When cubic Ba2AlBiO6 (Fm-3m, cubic) is calculated with HSE06, the volume is 13.3 Å³/atom.

We ran r²SCAN+rVV10 on InGaAl3Sb5 (Cm) (+1.6% biaxial strain in the (001) plane, other dimensions held) and found that its electron effective mass m* is 0.06 m0.

When tetragonal Fe4CoPt3 (P4/mmm, tetragonal) is calculated with AM05, the theoretical electronic band gap is 0.00 eV.

We ran HSE06 on cubic Sr2RuAlO6 (Fm-3m, cubic) (+2% biaxial strain in the (001) plane) (remark: not the ground state) and found that its volume is 11.6 Å³/atom.

When C14H20CuF12N2O2 (P2/c) (at 1.5 GPa) is calculated with GW (G0W0@r²SCAN), the theoretical electronic band gap is 5.05 eV.

We ran r²SCAN on monoclinic Mg2HgZnSe3S (Cm, monoclinic) (at 3 GPa) and found that its theoretical electronic band gap is 1.86 eV.

When orthorhombic LiCoCl3 (Cmc21, orthorhombic) (spins alternating (001) planes) is calculated with LDA, the net spin moment is 0.00 μB/atom.

We ran r²SCAN on rhombohedral Mg2Cd3S3Se2 (R3m, rhombohedral) and found that its volume is 25.6 Å³/atom.

When tetragonal Fe6ZnGe (P4/mmm, tetragonal) is calculated with PET-OMat-S (machine-learned potential), the volume is 12.1 Å³/atom.

When monoclinic sodium bismuth sulfide (Pm, monoclinic) is calculated with mBEEF (remark: doubtful: it includes the strain energy of another functional's geometry), the ΔE relative to the R3m ordered structure (40% unlike pairs) is 45.66 meV per atom.

When trigonal K3ErV2O8 (P-3m1, trigonal) is calculated with PET-OMat-S (machine-learned potential), the volume is 17.0 Å³/atom. Measurements on it find a volume of 16.26 Å³/atom (293 K, diffraction).

We ran SevenNet-0 (machine-learned potential) on monoclinic PbGe7SeTe7 (Cm, monoclinic) (-1.5% uniaxial strain along [100]) and found that its volume is 28.7 Å³/atom.

We ran r²SCAN on GaAlNBi (P3m1) and found that its volume is 20.2 Å³/atom.

We ran revTPSS on orthorhombic Mg3NbO4 (Cmmm, orthorhombic) and found that its electronic density of states near the Fermi level (within about 0.4 eV) is 0.313 states/eV per atom.

When monoclinic Y4SnSbS2 (P2/m, monoclinic) (-2.4% biaxial strain in the (010) plane) is calculated with r²SCAN, the electronic density of states near the Fermi level (within about 0.2 eV) is 0.274 states/eV per atom, the energy relative to the unstrained structure is 13.09 meV per atom and the avg. in-plane stress (+ = tension) is -3.577 GPa.

We ran r²SCAN+D3(BJ) on 1T-HfSe2 (P-3m1) and found that its crystallographic density Dx is 7.421 g cm⁻³, its mean nearest-neighbour (NN) spacing is 2.662 Å, its unit cell dimension a is 3.745 Å, its lattice parameter c is 6.198 Å and its shortest Hf–X distance (X any atom) is 2.662 Å. As measured, it has a density of 7.46 g/cm³ and a = 3.747 Å.